First-principles data

Tl3Mg (P63/mmc), +1.5% uniaxial strain along [11-20] | LDA | energy relative to the unstrained structure: -0.242 meV per atom | stress along the uniaxial loading direction (positive for tension): -0.081 GPa
ZrSiC2 (P3m1), P3m1 order with 38% unlike pairs | PBE | effective mass of electrons: 0.29 m0
InBiTe (P3m1) | PBEsol | average volume per atom: 31 Å³/atom
Ga2NP (P3m1) | RPBE | mean density of states in a window of roughly ±0.2 eV centred on EF: 0.083 states/eV per atom
SrFCl (P4/nmm) | HSE06@PBE | calculated minimum vertical band gap: 7.278 eV
HfZrC2 (R-3m) | PBEsol | average volume per atom: 12 Å³/atom
KCuO (F-43m) | WC | lowest zone-center optical phonon frequency (negative if imaginary): -41.91 cm-1
Mo2S3Se (P21/m) | PET-MAD-S 1.6+D3(BJ) (machine-learned potential) | E_f: -1.0 eV per atom
AsS (C2/c) | r2SCAN+D3(BJ) | shortest As nearest-neighbor distance: 2.228 Å
Al3As2Sb (P3m1) | RPBE | average volume per atom: 27 Å³/atom
zinc blende CuBr, under biaxial strain of +2% in the (111) plane | PBEsol | effective mass of electrons: 0.11 m0 [experiment: unstrained CuBr (F-43m): electron mass 0.28 m_e (from exciton shifts and reduced mass 0.23, exciton band shift ratio)]
GaPO4 (I-4) | AM05 | calculated minimum vertical band gap: 5.140 eV [experiment: GaPO4 (P3121): band gap 7.1 eV]